Calculated properties

crystal & symmetry & expt. & method & result \\
\hline
Zn$_3$CdAl$_4$As$_4$O$_4$ & P1 & - & HSE06 & mass per unit volume 4.736 g/cm^3; mean distance to the closest neighbouring atom 2.031 Å; a-axis length 6.079 Å; b 6.332 Å; c 7.112 Å; mean separation ⟨d⟩ between zinc and its 3 closest neighbors 2.108 Å \\
CaTlSeI & R3m & - & r2SCAN+rVV10 & mass per unit volume 5.595 g/cm^3; mean distance to the closest neighbouring atom 3.034 Å; a-axis length 4.319 Å; c 24.82 Å; ⟨d$_{NN}$⟩ (I site, 3-fold coordination) 3.190 Å \\
MgCd$_3$Se$_2$Te$_2$ & Amm2 & - & r²SCAN & mass per unit volume 5.118 g/cm^3; mean distance to the closest neighbouring atom 2.684 Å; a-axis length 4.477 Å; b 8.936 Å; c 12.56 Å; ⟨d$_{NN}$⟩ (Mg site, 4-fold coordination) 2.697 Å \\
PbAl$_2$Si$_2$O$_8$ & P-3 & a = 5.25 Å (powder XRD); PbAl2Si2O8 (triclinic lead feldspar): density = 4.093 g/cm³ & HSE06 & mass per unit volume 4.084 g/cm^3; mean distance to the closest neighbouring atom 1.708 Å; a-axis length 5.224 Å; c 7.662 Å; ⟨d$_{NN}$⟩ (Pb site, 6-fold coordination) 2.645 Å \\
Lu5C & R-3m & - & PBEsol & mass per unit volume 10.30 g/cm^3; mean distance to the closest neighbouring atom 2.861 Å; a-axis length 3.405 Å; c 42.72 Å; average first-shell bond length around the Lu site 3.280 Å \\
Ir$_2$Rh & Immm & - & r²SCAN & mass per unit volume 19.13 g/cm^3; mean distance to the closest neighbouring atom 2.697 Å; a-axis length 2.714 Å; b 3.837 Å; c 8.126 Å; ⟨d$_{NN}$⟩ (Rh site, 12-fold coordination) 2.714 Å \\
In$_4$GaBP$_6$ & C222 & - & r²SCAN & mass per unit volume 4.559 g/cm^3; mean distance to the closest neighbouring atom 2.325 Å; a-axis length 5.560 Å; b 17.09 Å; c 5.565 Å; average first-shell bond length around the P site 2.368 Å \\
Ag8B3C & Pm-3m & - & r²SCAN & mass per unit volume 8.619 g/cm^3; mean distance to the closest neighbouring atom 2.419 Å; a-axis length 5.591 Å; mean separation ⟨d⟩ between boron and its 8 closest neighbors 2.418 Å; mean separation ⟨d⟩ between carbon and its 8 closest neighbors 2.429 Å \\